Simulation summary

At the PBEsol+DMFT level, a (1 1 0)-oriented AuNiSb surface [F-43m, cubic] (4.2 Å thick film) shows a calculated band gap of 0.00 eV.

At the HSE06 hybrid DFT level, Nb₄CoNi₅Al₂ [Amm2, orthorhombic] shows a calculated band gap of 0.00 eV.

According to r²SCAN+rVV10+SOC, a two-dimensional crystal of TiBr₂ [C2/m, monoclinic] (number of layers: 3) has a calculated band gap of 0.24 eV.

According to HSE06 hybrid DFT, a (1 0 0)-oriented β-ZrSi surface (9.3 Å thick film) has a calculated band gap of 0.00 eV. When bulk ZrSi (B27, Pnma) is measured, the band gap is 0 eV (metallic, no gap).

According to HSE06 hybrid DFT, a (10-10)-oriented CsNiI₃ surface [P6₃/mmc, hexagonal] (6.8 Å thick film) (remark: not the ground state) has a calculated band gap of 2.57 eV. As measured, bulk CsNiI3 (P63/mmc) has an optical gap of 1.47 eV (powder, diffuse reflectance).

At the r2SCAN meta-GGA level, a (1 1 0)-oriented CaNbRh₂ surface [P4/mmm, tetragonal] (11.1 Å thick film) shows a calculated band gap of 0.00 eV.

At the mBEEF level, Ag₄Pt₅ [I4/mmm, tetragonal] shows a calculated band gap of 0.00 eV.

According to HSE06 hybrid DFT, a (1 0 0)-oriented SrRh₂As₂ surface [I4/mmm, tetragonal] (6.0 Å thick film) has a calculated band gap of 0.00 eV.

According to HSE06 hybrid DFT, Sc₅As₄Se [I4/m, tetragonal] has a calculated band gap of 0.00 eV.

At the HSEsol level, Ca2B2SiO7 [P-421m] shows a calculated band gap of 7.56 eV.

At the HSE06 hybrid DFT level, ZnSe [P4₂/mnm, tetragonal] shows a calculated band gap of 2.56 eV. When ZnSe (F-43m) is measured, the band gap is 2.7 eV (bulk).

At the DFT (PBEsol) level, Ta2RuCo5 [Cmmm] shows a calculated band gap of 0.00 eV.